Computed values

Q: What does rSCAN give for PdPtNi2O4 [C2/m] (remark: doubtful: it includes the strain energy of another functional's geometry)?
A: The formation energy per atom is -0.8 eV/atom.

Task: estimate the GGA-PBEsol result for La<sub>2</sub>ScAlO<sub>6</sub> [P4/mmm].
Answer: formation energy per atom -3.4 eV/atom

Q: What does GGA-PBEsol give for In<sub>2</sub>GaAlN<sub>4</sub> [I-4]?
A: The formation energy per atom is -0.5 eV/atom.

Task: estimate the PET-OMAD-S (machine-learned potential) result for Ge<sub>2</sub>S<sub>3</sub>Se [P3m1] (remark: doubtful: it includes the strain energy of another functional's geometry).
Answer: formation energy per atom -0.3 eV/atom

Q: What does AM05 give for CaHfNi<sub>2</sub>C<sub>2</sub> [P-4m2]?
A: The formation energy per atom is -0.3 eV/atom.

Q: What does optB86b-vdW give for Fe<sub>5</sub>Co<sub>2</sub>MnPtNi [Pm] (remark: doubtful: it includes the strain energy of another functional's geometry)?
A: The formation energy per atom is 0.0 eV/atom.

Q: What does LDA give for ScAgSe<sub>2</sub> [P2<sub>1</sub>2<sub>1</sub>2<sub>1</sub>] (remark: doubtful: it includes the strain energy of another functional's geometry)?
A: The formation energy per atom is -1.1 eV/atom.

Q: What does SCAN give for SiGe [P6<sub>3</sub>/mmc]?
A: The formation energy per atom is 0.4 eV/atom.

Q: What does vdW-DF give for spinel Si<sub>3</sub>N<sub>4</sub>?
A: The formation energy per atom is -1.0 eV/atom.
As measured, Si3N4 (Fd-3m) has a formation enthalpy of -776 kJ/mol (powder, oxide melt drop solution calorimetry).

Q: What does GGA-PBEsol give for Sr<sub>2</sub>NbZrO<sub>6</sub> [P4/mmm]?
A: The formation energy per atom is -3.1 eV/atom.

Task: estimate the GGA-PBE result for LaB<sub>5</sub>C [P4mm].
Answer: formation energy per atom -0.3 eV/atom

Task: estimate the GGA-PBE result for CaAgAs [P-62m].
Answer: formation energy per atom -0.8 eV/atom

Task: estimate the GGA-PBE result for Hf<sub>2</sub>TiN<sub>3</sub> [P-3m1].
Answer: formation energy per atom -1.7 eV/atom

Task: estimate the LDA result for TaSbO<sub>5</sub> [I4mm] (remark: doubtful: it includes the strain energy of another functional's geometry).
Answer: formation energy per atom -2.2 eV/atom

Q: What does GGA-PBEsol give for Ti3Ta2Ru4Cu [P4mm]?
A: The formation energy per atom is -0.5 eV/atom.

Q: What does GGA-PBEsol give for Sr<sub>2</sub>SnMnO<sub>6</sub> [P4/mmm] (remark: not the ground state; doubtful: it includes the strain energy of another functional's geometry)?
A: The formation energy per atom is -2.4 eV/atom.

Task: estimate the GGA-PBE result for Nb<sub>3</sub>AsP<sub>2</sub> [Cm] (Cm ordering, 42% unlike pairs).
Answer: formation energy per atom -0.9 eV/atom

Q: What does r²SCAN give for IrNi<sub>3</sub>Si<sub>8</sub> [P4/mmm] (remark: doubtful: it includes the strain energy of another functional's geometry)?
A: The formation energy per atom is -0.4 eV/atom.

Q: What does PW91 give for CdMg<sub>3</sub>O<sub>4</sub> [P3m1]?
A: The formation energy per atom is -2.4 eV/atom.

Q: What does GGA-PBEsol give for NbMoCSi [Pmm2]?
A: The formation energy per atom is -0.2 eV/atom.

Task: estimate the GGA-PBEsol result for CuPt-ordered In2PAs [R3m].
Answer: formation energy per atom -0.2 eV/atom

Q: What does PBE+U give for MnNiPO<sub>5</sub> [C2/c]?
A: The formation energy per atom is -2.2 eV/atom.

Task: estimate the LDA result for Au2ClI [Amm2].
Answer: formation energy per atom -0.2 eV/atom

Q: What does GGA-PBEsol give for InGaAs<sub>2</sub> [P3m1]?
A: The formation energy per atom is -0.2 eV/atom.